Formula & Symmetry & Theory & Remark & E$_f$ [eV/atom] & observed \\
\hline
LiPt$_6$Pd & P4/mmm & rSCAN & doubtful: it includes the strain energy of another functional's geometry & -0.23 & - \\
WSi$_4$C$_5$ & R3m & r²SCAN+rVV10 & doubtful: it includes the strain energy of another functional's geometry & -0.10 & - \\
Al$_3$P$_3$N$_8$ & P$\bar{6}$ & SevenNet-l3i5 (machine-learned potential) & - & -0.78 & - \\
Ti$_4$O$_5$ & I4/m & r²SCAN+rVV10 & doubtful: it includes the strain energy of another functional's geometry & -3.03 & - \\
Sc$_5$InN$_6$ & P$\bar{3}$m1 & DFT-PBE & doubtful: it includes the strain energy of another functional's geometry & -1.54 & - \\
Si$_2$As$_2$O & Cmc2$_1$ & SevenNet-0+D3(BJ) (machine-learned potential) & doubtful: it relaxed to a cell whose proportions differ from the given one's by over 8% & -0.61 & - \\
Li$_5$GeP$_3$ & C2/c & PET-OMat-S (machine-learned potential) & - & -0.54 & - \\
MgTi2O5 & Pmmn & AM05 & - & -3.02 & MgTi2O5 (Cmcm): formation enthalpy = -2509 kJ/mol (298 K, NIST-JANAF thermochemical tables) \\
TaSiC$_2$ & R3m & DFT (r2SCAN) & doubtful: it includes the strain energy of another functional's geometry & -0.02 & - \\
InSbPAs & Pmm2 & DFT-PBE & - & 0.02 & - \\
ZrMo$_3$Fe$_3$Sn$_6$ & Cmm2 & rSCAN & doubtful: it includes the strain energy of another functional's geometry & -0.04 & - \\
ZnPbS2 & Pmmn & DFT (LDA) & - & -0.62 & - \\
Ni7AuIn4 & P-6m2 & PW91 & doubtful: it includes the strain energy of another functional's geometry & 0.03 & - \\
10H-ZnS & P63mc & SCAN & doubtful: it includes the strain energy of another functional's geometry & -0.98 & ZnS (phase not stated): formation enthalpy = -206 kJ/mol (298 K) \\
Al$_3$P$_2$Sb & P3m1 & PET-OMAD-S+D3(BJ) (machine-learned potential) & - & -0.29 & - \\
MnMoGa$_2$ & P2$_1$/m & revPBE & doubtful: it includes the strain energy of another functional's geometry & -0.04 & - \\
HfZr$_2$GeO$_8$ & Pmm2 & DFT-PBEsol & - & -2.94 & - \\
Ca$_2$Zn$_5$O$_7$ & R3m & DFT-PBE & - & -1.76 & - \\
B2 AuZn & - & DFT (r2SCAN) & - & -0.22 & formation enthalpy = -46.1 kJ/mol (298 K) \\
ScCu$_2$InO$_4$ & P$\bar{3}$m1 & SevenNet-l3i5+D3(BJ) (machine-learned potential) & - & -1.76 & - \\
TiMo$_3$Fe$_8$ & P3m1 & DFT (LDA) & - & -0.19 & - \\
Ti$_2$RuCu & P4/mmm & vdW-DF-C09 & doubtful: it includes the strain energy of another functional's geometry & -0.41 & - \\
ZrSiC$_2$ & P6$_3$mc & MS2 & doubtful: it includes the strain energy of another functional's geometry & 0.06 & - \\
Mg$_3$AsH$_3$ & Pm$\bar{3}$m & DFT (LDA) & - & -0.15 & - \\
CaCuO2 & P4/mmm & DFT-PBE & - & -1.79 & - \\
AuCu3-type ScGa$_3$ & - & DFT (LDA) & - & -0.57 & - \\
HgZnO$_2$ & P3m1 & r²SCAN+rVV10 & doubtful: it includes the strain energy of another functional's geometry & -0.93 & - \\
MnPtS$_2$ & P$\bar{3}$m1 & DFT-PBE & not the ground state & -0.22 & - \\
Ca2GeO4 & P-3m1 & MACE-MPA-0 (machine-learned potential) & - & -2.56 & - \\
Ta$_2$Nb$_2$AsP$_3$ & C2 & DFT-PBE & doubtful: it includes the strain energy of another functional's geometry & -0.87 & - \\
Ge$_4$SSe$_7$ & Pm & TPSS & doubtful: it includes the strain energy of another functional's geometry & -0.16 & - \\
TaAl & Cmmm & MS2 & doubtful: it includes the strain energy of another functional's geometry & -0.22 & TaAl (phase not stated): formation enthalpy = -19.2 kcal/mol (298 K) \\